tetragonal CsFe2SiAs (space group I4mm), FM ordering by SCAN => calculated energy gap 0.00 eV
NbAgSi2 (space group P4/nmm), on the lattice of ZrAgSi2 by GGA-PBEsol => calculated energy gap 0.00 eV
orthorhombic YSc2In2N5 (space group Immm), biaxial ε_∥ = +0.8%, (001) plane by HSEsol => calculated energy gap 1.92 eV
CSi7 (space group Pmm2), at 2 GPa by HSE06 => calculated energy gap 0.00 eV
Cs2Sn2Cl3Br3 (space group P-4m2), +3.6% uniaxial strain along [100] by HSE06@PBE => calculated energy gap 1.37 eV; vs experiment: unstrained CsSnCl1.5Br1.5 (alloy, Pm-3m): band gap = 2.26 eV (diffuse reflectance)
Mg6TeSO12 (space group R-3) by r²SCAN => calculated energy gap 3.72 eV
hexagonal Cs3AgO (space group P63/mmc), biaxial ε_∥ = -3%, (10-10) plane by mBJ => calculated energy gap 1.87 eV
B1 GaAs by revPBE+D3(BJ) => calculated energy gap 0.00 eV; vs experiment: GaAs (phase not stated): band gap = 1.42 eV (298 K, direct, intrinsic)
rhombohedral NbWS4 (space group R3m), under 1.5 GPa by PBE+D3(BJ) => calculated energy gap 0.00 eV
PtTe2, sheet by HSE06 => calculated energy gap 1.14 eV
tetragonal Ba3ZrSn2O9 (space group P4/mmm), ε_biax = +2.4% in the (001) plane, all other strains zero by PBE0@PBE => calculated energy gap 3.00 eV
trigonal In2AlAs2Sb (space group P3m1), under 2 GPa by B3LYP (remark: doubtful: the run may have ended in a false, metastable or unconverged electronic or spin state) => calculated energy gap 0.27 eV
trigonal WMoSe2Te2 (space group P3m1) by HSE06@PBE => calculated energy gap 0.98 eV
monoclinic ordered Si0.5Ge0.5O2 (space group P21/c), ε_biax = +2.25% in the (001) plane, all other strains zero by GGA-PBEsol => calculated energy gap 2.36 eV
triclinic Mg3CdGe2Si2N8 (space group P1), with the lattice vectors of Mg3ZnGe2Si2N8 by HSE06@PBE => calculated energy gap 4.02 eV
β-Si3N4 (space group P63/m), biaxial ε_∥ = -1.6%, (10-10) plane by r²SCAN => calculated energy gap 5.17 eV; vs experiment: unstrained Si3N4 (amorphous): band gap = 5.0 eV (298 K)